* LaYCN2O2 (space group P3m1): PBEsol calculated maximum gap around the Fermi energy 3.826 eV, calculated energy of the lowest unoccupied state relative to the highest occupied state 3.826 eV
* N2S3Cl2 (space group P21), isolated sheet, 2-layer: LDA electron effective mass m* 1.03 mₑ
* perite PbBiO2Cl, (110) slab, 10.2 Å thick film: r²SCAN calculated band-gap energy 2.7 eV [experiment: PbBiO2Cl (Cmcm): optical gap 2.45 eV (at an unstated temperature, by diffuse reflectance, on a powder)]
* La2Fe2Al2C (space group C2/m): PBEsol electronic density of states near the Fermi level (within about 0.4 eV) 0.771 states/eV per atom
* Hf3S2SeTe3 (space group P31m): optB88-vdW volume 27 Å³/atom
* Hf4FeP (space group P4/mcc), As dopant on a P site, 1-in-4 replacement: PBEsol electronic density of states near the Fermi level (within about 0.4 eV) 0.952 states/eV per atom
* NbTe5 (space group Cmcm): r²SCAN+SOC (remark: doubtful: it includes the strain energy of another functional's geometry) formation enthalpy -0.3 eV/atom
* CdHg2Zn2Se5 (space group Imm2), (100) slab, 6.2 Å thick film: HSE06 average nearest-neighbour interatomic distance 2.527 angstrom, distance between the top and bottom atomic planes of the slab 4.701 angstrom, minimum nearest-neighbour distance 2.431 angstrom
* BaRu2BP (space group I4mm): PBEsol electronic density of states near the Fermi level (within about 0.2 eV) 0.239 states/eV per atom, Hill shear modulus 52.61 GPa, Hill Young's modulus EH 133.2 GPa, elastic tensor component C11 229.5 GPa, elastic tensor component C12 76.29 GPa, elastic tensor component C13 50.41 GPa
* PtPd3P (space group C2/m), (110) slab, 10.6 Å thick film: MVS electronic density of states near the Fermi level (within about 0.2 eV) 0.478 states/eV per atom
* HfTaSe2Te2 (space group P2/m), Bi dopant on a Hf site, 1-in-4 replacement: BEEF-vdW (remark: doubtful: it includes the strain energy of another functional's geometry) substitution energy 3.0 eV
* HgCd3S2Se2 (space group Cm): M06-HF calculated band-gap energy 5.8 eV